Simulation summary

We ran HSE06 on ReSSe (space group I-4m2) and found that its calculated width of the largest electronic gap close to EF is 1.026 eV and its calculated HOMO-LUMO energy gap ΔEHL is 1.026 eV. Experiment gives ReSSe (alloy, P-1) an optical gap of 1.39 eV (exciton peak in optical absorption).
When Au_Pt in hexagonal Pt2Si3 (space group P63/mmc, hexagonal) (1 in 16) is calculated with PBEsol, the energy of substitution is 1.71 eV.